Computed values

r2SCAN meta-GGA run on In2TeSe, atomically thin sheet, biaxially strained in plane by -1% finished: electron affinity = 3.7 eV
DFT (PBEsol) run on monoclinic Ag2AsO3F (space group C2/c), -4.5% strain applied along the [100] axis (remark: doubtful: the gap is so narrow that the bands may be crossed or inverted) finished: calculated band gap = 0.1 eV
GFN1-xTB (tight binding) run on NbWS3Se (space group P3m1) finished: lowest optical phonon at the zone centre (negative if imaginary) = 15.49 cm⁻¹
GFN1-xTB (tight binding) run on WMo2S6 (space group P3m1), +2% uniaxial strain along [11-20] (remark: doubtful: it relaxed to a cell whose proportions differ from the given one's by over 8%) finished: electron effective mass = 0.82 m_e
PET-MAD-S 1.6 (machine-learned potential) run on rhombohedral Si2C3 (space group R3m), at p = 3 GPa finished: volume = 9 Å³/atom
DFT (PBE) run on rutile GeO2, -1.5% strain applied along the [001] axis finished: volume = 10 Å³/atom [experimental value: unstrained GeO2 (P42/mnm): volume 9.22 Å³/atom (diffraction)]
DFT-LDA run on rhombohedral SnSi6C7 (space group R3m), +2% (0001) biaxial strain, out-of-plane dimension fixed finished: calculated band gap = 1.0 eV
DFT (PBE) run on trigonal Pd5Hg (space group P3m1) (remark: doubtful) finished: density of states within about 0.4 eV of the Fermi level = 1.237 states/eV per atom
DFT (PBE) run on orthorhombic CuFeSeTe (space group Pmm2) finished: magnetic moment = 0.0 μB/atom
HSE06 hybrid DFT run on TiO2(B) (space group C2/m), +3.6% uniaxial strain along [001] finished: calculated band gap = 4.1 eV [experimental value: TiO2 (TiO2 (B), C2/m): band gap 3.0 eV (n-type)]
HSE06 hybrid DFT run on VS2, atomically thin sheet, biaxially strained in plane by +3% finished: calculated band gap = 0.5 eV
PET-OMat-S (machine-learned potential) run on rhombohedral TaSiC2 (space group R3m) finished: volume = 12 Å³/atom
HSE06 hybrid DFT run on trigonal Cd3SSeTe (space group P3m1) finished: calculated band gap = 0.9 eV
PBE0@PBE run on trigonal GaAl3N4 (space group P3m1), +3% (0001) biaxial strain, out-of-plane dimension fixed finished: calculated smallest direct gap = 4.839 eV [experimental value: GaAl3N4 (alloy, P63mc): band gap 5.2 eV (film, doped, 295 K, photoluminescence)]
MACE-MPA-0 (machine-learned potential) run on monoclinic MgSnO3 (space group C2/m) finished: formation energy = -2.2 eV/atom
r2SCAN+rVV10+SOC run on rhombohedral KYF2I2 (space group R3m) (remark: doubtful: the gap is so narrow that the bands may be inverted) finished: electron effective mass = 3.41 m_e
DFT-LDA run on tetragonal RbGaCuAs2 (space group P-4m2) finished: formation energy = -0.2 eV/atom
HSE06@PBE run on rhombohedral InGa3O6 (space group R3) finished: calculated band gap = 3.4 eV [experimental value: (In0.25Ga0.75)2O3 (alloy): band gap 4.55 eV (PLD film)]
GFN1-xTB (tight binding) run on orthorhombic Ga2Al2AsP3 (space group Fmm2), -1% strain applied along the [010] axis finished: volume = 22 Å³/atom
PBE+U run on orthorhombic BaNb5VO16 (space group Amm2) finished: magnetic moment = 0.0 μB/atom
DFT (PBEsol) run on FeCo3 (space group Cmmm), -1.2% biaxial strain in the (001) plane finished: lattice constant a = 4.880 Å, lattice constant b = 6.868 Å, lattice constant c = 2.500 Å, density = 9.220 g/cm³, mean distance to the nearest neighbour = 2.440 Å, shortest distance from Co to its first shell of neighbours = 2.440 Å
PET-MAD-S 1.6 (machine-learned potential) run on Y6InAlN8 (space group C2/m) finished: shear modulus (Hill average) = 93.41 GPa, Young's modulus (Hill average) = 234.3 GPa, Poisson's ratio (Hill average) = 0.254, longitudinal speed of sound in a polycrystal = 6.868 km/s, transverse speed of sound in a polycrystal = 3.942 km/s, elastic Debye temperature = 546.2 K
vdW-DF-cx run on B2 CoAl (space group Pm-3m) finished: volume = 11 Å³/atom
HSE06@PBE run on tetragonal Ba2CaWO6 (space group I4/m), under biaxial strain of -1.2% in the (110) plane finished: calculated smallest direct gap = 4.775 eV [experimental value: unstrained Ba2CaWO6 (I4/m): band gap 3.6 eV (powder, diffuse reflectance)]
SevenNet-0 (machine-learned potential) run on trigonal Co2PtSi6 (space group P-3m1) finished: formation energy = -0.5 eV/atom
DFT-LDA run on rhombohedral Li2TaNbO6 (space group R-3) finished: electron effective mass = 0.62 m_e
GLLB-SC run on monoclinic GaAlS3 (space group Cc), under biaxial strain of -0.75% in the (001) plane finished: calculated smallest direct gap = 4.071 eV
r2SCAN meta-GGA run on rhombohedral Sc2In2Al3N7 (space group R3m) finished: lattice constant a = 3.084 Å, lattice constant c = 53.18 Å, density = 5.669 g/cm³, mean distance to the nearest neighbour = 2.156 Å, shortest distance from N to its first shell of neighbours = 2.091 Å, longest distance from N to its first shell of neighbours = 2.295 Å
PET-OMat-S+D3(BJ) (machine-learned potential) run on tetragonal GeWO5 (space group I4mm) finished: volume = 17 Å³/atom
r2SCAN meta-GGA run on monoclinic In4PAs3 (space group Cm) finished: volume = 28 Å³/atom
DFT (PBE) run on PbSb (space group Fm-3m) (remark: doubtful: the k-mesh, or the interpolation on it, may be too coarse) finished: density of states within about 0.2 eV of the Fermi level = 0.733 states/eV per atom, mean Fermi velocity = 11.28 10⁵ m/s
r2SCAN meta-GGA run on Co5Ni3SiGe3 (space group P3m1), at 12 GPa finished: density of states within about 0.4 eV of the Fermi level = 0.634 states/eV per atom, spin polarisation near the Fermi level = -24.30 %, largest spin moment on one atom = 1.041 μB